Computed values

In3GaO6 (R-3) | DD-r2SCANH with spin-orbit coupling | computed band gap: 3.96 eV
beta-LiAsSe<sub>2</sub> | DFT-HSE06 | computed direct gap E<sub>g</sub>^dir: 1.24 eV; vs experimental value: band gap 1.06 eV (powder)
CuBe15O16 (Cm) | DFT-r2SCAN | volume per atom: 7.1 Å3/atom
Sr<sub>2</sub>IrTaO<sub>6</sub> (C2/m, No. 12) | DFT-r2SCAN | volume per atom: 12.6 Å3/atom
Mn2Ga5 (P4/mbm), (100) surface | RPBE | H adsorption energy (RPBE): -0.17 eV
Ta6CN2 (P-31m), interstitial Si | DFT-r2SCAN | change in total magnetization of the cell upon insertion of one Si atom: 0.00 Bohr magnetons
Y2AuGa3 (P3m1) | r2SCAN, with faces that a learned potential relaxed and DFT didn't | formation energy of a 5 nm nanoparticle from MLIP-relaxed slabs (no DFT relaxation): -0.581 eV/atom
MgRu<sub>4</sub>Sn<sub>3</sub> (I4/mmm, No. 139) | DFT-r2SCAN | net spin moment: 0.00 Bohr magnetons per atom